Formula & Symmetry & Case & Theory & Remark & Result & measured \\
\hline
hexagonal AlAsHNa & P6$_3$mc & - & PET-OMat-S (machine-learned potential) & - & elastic constant C44 16.45 GPa; Poisson's ratio (Hill average) 0.236; longitudinal speed of sound in a polycrystal 4.864 km/s; transverse speed of sound in a polycrystal 2.860 km/s; elastic Debye temperature 352.5 K & - \\
Sc2InN3 & P21/m & - & PET-OMAD-S (machine-learned potential) & - & volume 11.6 Å³ per atom & - \\
rhombohedral ordered Hg$_{0.4}$Zn$_{0.6}$Se$_{0.8}$Te$_{0.2}$ & R3m & (0001) biaxial strain, ε = +0.5% & r2SCAN & - & volume 26.7 Å³ per atom & - \\
tetragonal Nb$_2$Ni & I4/mcm & - & WC & - & density of states within about 0.2 eV of the Fermi level 1.203 states/eV per atom & - \\
orthorhombic CoCuW & Imm2 & - & optB88-vdW & - & volume 12.6 Å³ per atom & - \\
cubic perovskite FeO$_3$Sr & - & - & LDA+SOC & - & net magnetic moment 0.69 μB per atom & saturation moment per atom = 0.7 μB (in a saturating field, 4 K, pulsed-field magnetization along [111]) \\
cubic ordered Mg$_{0.25}$Zn$_{0.75}$O & P-43m & - & PBEsol & - & volume 11.8 Å³ per atom & - \\
orthorhombic ordered Cd$_{0.5}$Mg$_{0.5}$Se$_{0.25}$Te$_{0.75}$ & Pmm2 & - & PET-OMat-S (machine-learned potential) & - & volume 33.5 Å³ per atom & - \\
In3Al2As5 & R3m & at 3 GPa & PBEsol & - & lowest optical phonon at the zone centre (negative if imaginary) 30.87 cm⁻¹ & - \\
monoclinic GeMoO$_2$ & C2/m & (010) biaxial strain, ε = -2% & HSE06 & doubtful & energy relative to the unstrained cell 9.163 meV/atom & - \\
orthorhombic RhV & Cmmm & (100) biaxial strain, ε = +4.5% & SevenNet-0 (machine-learned potential) & - & lowest optical phonon at the zone centre (negative if imaginary) 86.20 cm⁻¹ & - \\
rhombohedral InMg$_3$Pd$_3$ & R-3m & - & PET-OMat-S (machine-learned potential) & - & volume 18.6 Å³ per atom & - \\
orthorhombic BiO$_4$Ta & Cmc2$_1$ & - & HSE06 & - & computed band gap 4.13 eV & BiO4Ta (phase not stated): band gap = 2.7 eV \\
trigonal C$_2$TaZr & P-3m1 & - & OFR2 & - & density of states within about 0.4 eV of the Fermi level 0.255 states/eV per atom & - \\
scheelite LuNbO4 & I41/a & - & SevenNet-l3i5 (machine-learned potential) & without LO-TO splitting & highest zone-center phonon frequency 759 cm⁻¹ & - \\
CaPt2BP & I4mm & on the lattice of CaCo2BP & HSE06 & - & density of states within about 0.2 eV of the Fermi level 0.237 states/eV per atom & - \\